First-principles data

Q: What does DFT (PBE) give for monoclinic ordered InP$_{0.5}$As$_{0.5}$ (Cm)?
A: The volume is 28.0 Å³/atom.

Task: estimate the DFT (r2SCAN) result for orthorhombic ordered Zr$_{0.25}$Ti$_{0.75}$Si$_{2}$ (Amm2).
Answer: density 4.275 g/cm³, mean distance to the nearest neighbour 2.503 Å, lattice constant a 7.177 Å, lattice constant b 3.575 Å, lattice constant c 13.91 Å and mean distance from the Zr site to its 10 nearest neighbours 2.760 Å

Q: What does DFT (PBE) give for orthorhombic Sn$_{2}$Ga$_{3}$Ag$_{3}$ (Pmm2) (under 0.5 GPa pressure)?
A: The longest distance from Sn to its first shell of neighbours is 3.542 Å and the change in volume is -0.926 %.

Task: estimate the DFT (PBE) result for rock-salt calcium sulfide.
Answer: volume 23.5 Å³/atom
When it is measured, the volume is 23.03 Å³/atom (diffraction).

Q: What does DFT (PBEsol) give for fcc copper?
A: The volume is 11.4 Å³/atom.
In experiments on it, the volume is 11.60 Å³/atom (diffraction).

Q: What does PET-OMat-S (machine-learned potential) give for Sr2ZrHfO6 (P4/mmm) (at 8 GPa)?
A: The volume is 13.7 Å³/atom.

Q: What does DFT (r2SCAN) give for tetragonal SnTiPb$_{2}$O$_{6}$ (P4/mmm) (in the unit cell of Ba$_{2}$TiSnO$_{6}$)?
A: The calculated smallest direct gap is 2.197 eV.

Task: estimate the DFT (LDA) result for P (Cmce).
Answer: density of states within about 0.4 eV of the Fermi level 0.093 states/eV per atom and highest zone-centre vibration of the computed cell 445.7 cm⁻¹

Task: estimate the DFT (PBE) result for rhombohedral Ni$_{4}$Pd$_{3}$ (R$\bar{3}$m) (NSP calculation).
Answer: lattice constant a 2.661 Å, lattice constant c 44.29 Å, density 10.16 g/cm³ and mean distance to the nearest neighbour 2.529 Å

Q: What does DFT (r2SCAN) give for B20 RuGe (P2$_{1}$3)?
A: The volume is 14.3 Å³/atom.

Task: estimate the PET-OMat-S (machine-learned potential) result for orthorhombic Ga$_{2}$InN$_{3}$ (Imm2).
Answer: shear modulus (Hill average) 84.90 GPa, Young's modulus (Hill average) 213.6 GPa, Poisson's ratio (Hill average) 0.258, Vickers hardness (empirical estimate) 12.82 GPa, longitudinal speed of sound in a polycrystal 6.441 km/s and transverse speed of sound in a polycrystal 3.679 km/s

Q: What does DFT (r2SCAN) give for an isolated sheet of SnSiSSe$_{3}$ (remark: doubtful)?
A: The electron affinity is 5.59 eV.